DFT results

When LaCuPb (space group P63mc) is calculated with HSE06 hybrid DFT, the volume is 25.6 Å³/atom.
When tungsten nickel phosphide (WNiP) (space group P6̄2m) ([0001] axis strained uniaxially by -1.2%) is calculated with DFT (PBEsol), the volume is 12.0 Å³/atom.
When C₇H₅NO₅ (space group P1̄) ((001) biaxial strain, ε = -0.75%) is calculated with PET-OMat-S+D3(BJ) (machine-learned potential), the volume is 9.7 Å³/atom. When unstrained C7H5NO5 (P-1) is measured, the volume is 9.91 Å³/atom (120 K, diffraction).
We ran r2SCAN meta-GGA on Ba₂GaO₃Br (space group P4/nmm) (P = 9 GPa) and found that its volume is 16.8 Å³/atom.
When zirconium nickel copper silicide (ZrNiCuSi₂) (space group I4̄m2) is calculated with AM05, the volume is 13.7 Å³/atom.
We ran HSE06 hybrid DFT on Sn₂Cd₃S₃Se₂ (space group Imm2) and found that its volume is 30.3 Å³/atom.
We ran PET-MAD-S 1.6 (machine-learned potential) on the La-Y-Bi compound LaY₅Bi₆ (space group C2/m) and found that its volume is 32.4 Å³/atom.
When Tilden's reagent (NOCl) (space group Pnma) (P = 2 GPa) is calculated with r2SCAN+D3(BJ), the volume is 16.1 Å³/atom.